{"compound": "MgGeZn2S4", "space_group": "Pmm2", "method": "DFT-HSE06", "computed band gap [eV]": 2.09}
{"compound": "ordered Mg0.25Hg0.75S", "space_group": "P-4m2", "method": "HLE17", "computed band gap [eV]": 1.07}
{"compound": "Al3Rh", "space_group": "P63/mmc", "method": "DFT-HSE06", "computed band gap [eV]": 0.00}
{"compound": "Ag2CaGa3", "space_group": "P6/mmm", "method": "DFT-HSE06", "computed band gap [eV]": 0.00}
{"compound": "RbCaSbCl6", "space_group": "P312", "method": "r2SCAN+rVV10", "computed band gap [eV]": 3.78}
{"compound": "CdZn2O3", "space_group": "Imm2", "method": "DFT-r2SCAN", "computed band gap [eV]": 0.56}
{"compound": "Al2CoFeMn2", "space_group": "I4/mmm", "method": "HSEsol", "computed band gap [eV]": 0.00}
{"compound": "CaIr2Zr", "space_group": "P4/mmm", "system": "biaxially strained by -3% in the (001) plane", "method": "DFT-HSE06", "computed band gap [eV]": 0.00}
{"compound": "rutile magnesium fluoride", "space_group": "P42/mnm", "system": "shear strain of +4.5% between the [001] and [110] directions", "method": "GW (G0W0 from PBE)", "computed band gap [eV]": 11.35, "lab value": "unstrained MgF2 (P42/mnm): band gap 12.0 eV"}
{"compound": "CrCo2", "space_group": "P63/mmc", "method": "DFT-HSE06", "computed band gap [eV]": 0.00}
{"compound": "Ru6GeSi2", "space_group": "P-62m", "system": "on the lattice of Pd6GeSi2", "method": "DFT-r2SCAN", "computed band gap [eV]": 0.00}
{"compound": "AgCuGa2Se4", "space_group": "I-42m", "method": "GW (G0W0 from HSE06)", "computed band gap [eV]": 0.92}
{"compound": "Cs2Na3H5", "space_group": "C2/m", "method": "DFT-HSE06", "computed band gap [eV]": 3.87}
{"compound": "Al2GaNP2", "space_group": "Imm2", "system": "at a pressure of 6 GPa", "method": "DFT (LDA)", "computed band gap [eV]": 0.48}
{"compound": "GeC (germanium carbide)", "space_group": "P-6m2", "system": "ε_biax = -3% in the (0001) plane, all other strains zero", "method": "GFN1-xTB (tight binding)", "computed band gap [eV]": 1.52}
{"compound": "manganese aluminum boride MAB phase", "system": "biaxially strained by +2% in the (001) plane", "method": "PBEsol+DMFT", "computed band gap [eV]": 0.00, "lab value": "unstrained Mn2AlB2 (Cmmm): band gap 0 eV (metallic, no gap)"}